Computed values

Task: estimate the DFT-r2SCAN result for Au3Cu [Pm-3m] ((110) plane strained biaxially by -2%).
Answer: average volume per atom 16.0 Å3/atom
Experiment gives unstrained Au3Cu (Pm-3m) a volume of 15.76 Å³/atom (diffraction).

Q: What does HSE06+D3(BJ) give for MoNb3S8 [R3m] ((0001) plane strained biaxially by +3%)?
A: The average volume per atom is 18.4 Å3/atom.